Calculated properties

SrMo15 (space group No. 65), middle pair | DFT-PBEsol (remark: doubtful) | energy change ΔE on forming the pair from isolated defects 0.166 eV
Na2YInI6 (space group No. 146), cadmium dopant on a sodium site (site 2 of 2), 1/6 substitution | DFT-PBEsol | calculated maximum gap around the Fermi energy 1.179 eV | calculated ε(lowest unoccupied) − ε(highest occupied) 0.121 eV
chalcopyrite ZnSnAs2 (space group No. 122), selenium dopant on a zinc site, 1/10 substitution | r²SCAN+rVV10 (remark: doubtful: it includes the strain energy of another functional's geometry) | substitution energy 2.49 eV
NiSbTe (space group P213), (001) surface, 9.4 Å film | DFT-r2SCAN | average nearest-neighbor distance ⟨dNN⟩ 2.545 angstrom | z_max − z_min of the slab's atomic positions 7.899 angstrom | minimum nearest-neighbour distance 2.522 angstrom
Zr3Ni8Al (space group No. 8), niobium dopant on a zirconium site (next to 1 Al, 12 Ni and 3 Zr), 1/9 substitution | DFT-HSE06 (remark: doubtful: it includes the strain energy of another functional's geometry) | substitution energy 1.15 eV
(100) Co4Ni5 surface (space group No. 139), 3.7 Å thick | DFT-PBEsol | density of electronic states g(E) within roughly 0.2 eV on either side of the Fermi level 1.407 states/eV per atom | spin polarisation in the vicinity of the Fermi level -74.81 % | largest local magnetic moment (spin contribution) 1.930 Bohr magnetons
La2PdPtGe2N2 (space group No. 115) | DFT-r2SCAN | density of electronic states g(E) within roughly 0.4 eV on either side of the Fermi level 0.360 states/eV per atom | mixing energy relative to LaPdGeN and LaPtGeN in the P4/nmm structure -5.949 meV/atom
(110) IrRhAl2 surface (space group No. 225), 4.2 Å thick | sX-LDA | work function φ 5.02 eV
(110) Sc2PdAg surface (space group No. 123), 7.0 Å thick | DFT (LDA) (remark: doubtful: it includes the strain energy of another functional's geometry) | surface energy 1.35 J m⁻²
Pt4S3Se5 (space group No. 8) | r²SCAN+D3(BJ)-ATM | volume per atom 20.6 Å³ per atom
ScIr2In (space group No. 123), neutral iridium-site vacancy, 32-atom supercell, referenced to the pure elements | DFT-r2SCAN | energy of formation 1.33 eV
Ba2MgAl2As4 (space group No. 12), neutral aluminum-site vacancy, 36 atoms per supercell | DFT-r2SCAN | average outward movement of the atoms coordinating the defect site 0.297 angstrom | largest displacement magnitude among host-lattice atoms 1.194 angstrom
(110) Ta2VMo3 surface (space group No. 123), 8.9 Å thick | HISS+SOC | density of electronic states g(E) within roughly 0.2 eV on either side of the Fermi level 0.604 states/eV per atom
(110) TlCuHfS3 surface (space group No. 63), 3.5 Å thick | DFT-HSE06 | calculated energy gap 1.15 eV
YVN2 (space group No. 194) | MACE-MPA-0 (machine-learned potential) (remark: without LO-TO splitting) | ω_max(Γ) 555 1/cm
MnPd2Ga (space group No. 123), zinc dopant on a palladium site, 1/16 substitution | DFT-PBEsol | density of electronic states g(E) within roughly 0.4 eV on either side of the Fermi level 0.527 states/eV per atom | spin polarisation in the vicinity of the Fermi level -55.94 % | total magnetization of the cell 32.25 Bohr magnetons | largest local magnetic moment (spin contribution) 3.797 Bohr magnetons
Pb4Hg4Se7S (space group P3m1) | PET-MAD-S 1.6 (machine-learned potential) | Debye temperature (elastic) 135.2 K
Sr2Ir4InSb3 (space group P-4m2), neutral Sb vacancy (5-fold site), 40-atom cell | DFT-r2SCAN | average outward movement of the atoms coordinating the defect site -0.083 angstrom | largest displacement magnitude among host-lattice atoms 0.272 angstrom
Cu2Ti3O8 (space group No. 12), niobium dopant on a titanium site (site 1 of 2), 1/6 substitution | WC (remark: not the ground state) | total magnetization of the cell 3 Bohr magnetons | largest local magnetic moment (spin contribution) 0.470 Bohr magnetons
(101) RuAl8 surface (space group No. 139), 14.2 Å thick | HSE12s | work function φ 4.25 eV
PtCuAl6 (space group No. 47), zinc dopant on an aluminum site (site 1 of 3), 1/24 substitution | DFT-PBEsol (remark: doubtful) | substitution energy 0.28 eV
LiCu3TiTe4 (space group P-43m), neutral Li-on-Ti antisite, 36-atom cell | DFT-r2SCAN | calculated maximum gap around the Fermi energy 1.034 eV | calculated ε(lowest unoccupied) − ε(highest occupied) 0.000 eV [lab value: undoped LiCu3TiTe4 (P-43m): band gap = 1.34 eV (powder, diffuse reflectance)]
FePdSb4 (space group No. 14) | TASK | density of electronic states g(E) within roughly 0.4 eV on either side of the Fermi level 0.529 states/eV per atom
Y2RhPt5 (space group No. 55), neutral platinum antisite on the yttrium site, 32-atom supercell, referenced to the pure elements | DFT-r2SCAN | energy of formation 4.23 eV